First-principles data

DFT-r2SCAN gives a (11-20)-oriented surface of rhombohedral RbLuOS [R3m] (7.4 Å slab) a computed minimum vertical band gap of 2.932 eV. DFT (LDA) gives a (100)-oriented surface of tetragonal GaAl2P3 (gallium aluminum phosphide) [I-4m2] (7.7 Å slab) a computed minimum vertical band gap of 1.653 eV. In the lab, GaTe0.5Se0.5 (alloy, monoclinic, C2/m) shows a band gap of 1.8 eV (nanostructure, photoluminescence). DFT-HSE06 predicts that a sheet of Ga2TeSe [R3m] (3 layers) has a computed minimum vertical band gap of 1.326 eV. HSE06@PBE predicts that Ge5Si [Imm2] has a computed minimum vertical band gap of 0.736 eV. DFT-PBEsol predicts that cubic HfOS [P213] has a computed minimum vertical band gap of 3.536 eV. DFT-r2SCAN gives a (11-20)-oriented surface of trigonal Ga2AlP2As [P3m1] (7.8 Å slab) a computed minimum vertical band gap of 1.770 eV. As measured, bulk InGaP2 (alloy, F-43m) has a band gap of 1.9 eV (295 K). HSE06@PBE predicts that a (100)-oriented surface of orthorhombic InGaP2 (indium gallium phosphide) [Pmn21] (4.0 Å slab) has a computed minimum vertical band gap of 2.728 eV. HSE06@PBE predicts that a (11-20)-oriented surface of trigonal MgCdTe2 (magnesium cadmium telluride) [P3m1] (9.3 Å slab) has a computed minimum vertical band gap of 2.673 eV. Experiment gives GaAlO3 (alloy, R-3c) a band gap of 6.45 eV (film, XPS energy-loss onset). DFT-PBE predicts that a (0001)-oriented surface of rhombohedral GaAlO3 (gallium aluminum oxide) [R-3] (13.4 Å slab) has a computed minimum vertical band gap of 3.533 eV. Measurements on MgSiN2 (Pna21) find a smallest direct gap of 6.35 eV (film, optical transmittance). PBE0@PBE predicts that a (110)-oriented surface of chalcopyrite MgSiN2 [I-42d] (8.1 Å slab) has a computed minimum vertical band gap of 4.719 eV. When bulk In2S3 (β, tetragonal, spinel type, I41/amd) is measured, the smallest direct gap is 2.03 eV. WC predicts that the (10-11) surface of In2S3 [R-3c] (8.2 Å film) has a computed minimum vertical band gap of 1.401 eV. DFT-PBE gives a (11-20)-oriented surface of rhombohedral In3Ga2As3Sb2 [R3m] (8.8 Å slab) a computed minimum vertical band gap of 0.766 eV. DFT (LDA) predicts that a (110)-oriented surface of zincblende SiGe (film thickness: 21.8 Å, termination: H) has a computed minimum vertical band gap of 0.739 eV. HSE06@PBE predicts that the (11-20) surface of K2ClI [R-3m] (11.4 Å film) has a computed minimum vertical band gap of 4.695 eV. HSE06@PBE gives the (100) surface of Ga3P2As [I-4m2] (7.7 Å film) a computed minimum vertical band gap of 2.339 eV. Experiment gives LiGaS2 (Pna21) an optical gap of 4.02 eV (at 80 K, from a Tauc plot of absorption, on a single crystal). DFT (LDA) gives trigonal LiGaS2 (lithium gallium sulfide) [P3m1] a computed minimum vertical band gap of 0.460 eV. WC predicts that Sn4GeSeTe4 [R3m] has a computed minimum vertical band gap of 0.417 eV. In experiments on bulk BiSbSe2Te (tetradymite solid solution, R-3m), the band gap is 0.3 eV (77 K, scanning tunneling spectroscopy). TPSS gives a two-dimensional (2D) nanosheet of rhombohedral BiSbSe2Te [R-3m] (2 layers thick) a computed minimum vertical band gap of 0.742 eV. DFT (LDA) gives a slab model of the (10-10) surface of ZnS (zinc sulfide) (approximately 10 Å thick, with O on the outermost S sites) a computed minimum vertical band gap of 1.454 eV. HSE06@PBE gives a (010)-oriented surface of orthorhombic ZnAs (zinc arsenide) [Pbca] (11.0 Å slab) a computed minimum vertical band gap of 1.555 eV. DFT-PBE gives the (010) surface of InGa4As3Sb2 [Imm2] (4.3 Å film) a computed minimum vertical band gap of 0.527 eV. Experimentally, bulk AlN (wurtzite, P63mc) has a band gap of 6.28 eV (300 K). DFT-HSE06 predicts that a (10-10)-oriented surface of AlN (aluminum nitride) (8.1 Å slab) has a computed minimum vertical band gap of 3.781 eV. Experiment gives bulk PbSe (rocksalt, Fm-3m) a smallest direct gap of 0.29 eV (300 K). HSE06@PBE gives a two-dimensional (2D) nanosheet of orthorhombic PbSe (lead selenide) [Cmcm] (3 layers thick) a computed minimum vertical band gap of 1.438 eV. PBE+D3(BJ) predicts that a two-dimensional (2D) nanosheet of monoclinic NbMoReS6 (niobium molybdenum rhenium sulfide) [Cm] (2 layers thick) has a computed minimum vertical band gap of 1.211 eV. Experiment gives bulk HfO2 (monoclinic, P21/c) a smallest direct gap of 5.61 eV (powder, 300 K, diffuse reflectance). DFT-PBEsol predicts that a (100)-oriented surface of t-HfO2 (5.3 Å slab) has a computed minimum vertical band gap of 2.530 eV. Measurements on C (Fd-3m) find a smallest direct gap of 7.3 eV (diamond). r2SCAN+D4 gives cubic C [Fd-3m] a computed minimum vertical band gap of 5.872 eV. HSE06@PBE predicts that a (010)-oriented surface of monoclinic Ge2BiSbTe5 [Cm] (12.1 Å slab) has a computed minimum vertical band gap of 1.032 eV. DFT-PBEsol gives a (11-20)-oriented surface of trigonal Hg3SSeTe [P3m1] (6.7 Å slab) a computed minimum vertical band gap of 0.761 eV. In the lab, bulk AlP (F-43m) shows a smallest direct gap of 3.6 eV (298 K, at zone centre). HSE06@PBE gives a (110)-oriented surface of zincblende AlP (7.7 Å slab) a computed minimum vertical band gap of 2.555 eV. HSE06@PBE predicts that rhombohedral Sb2Se2Te [R3m] (remark: doubtful: the step to a band edge, which was taken from another method's bands, may not hold here) has a computed minimum vertical band gap of 0.211 eV. DFT-r2SCAN gives a slab model of the (001) surface of Li4NH (approximately 10 Å thick, with Ag on the outermost Li sites) a computed minimum vertical band gap of 1.448 eV. DFT-r2SCAN gives a (100)-oriented surface of tetragonal GeSiO4 [P-421m] (8.7 Å slab) a computed minimum vertical band gap of 3.424 eV.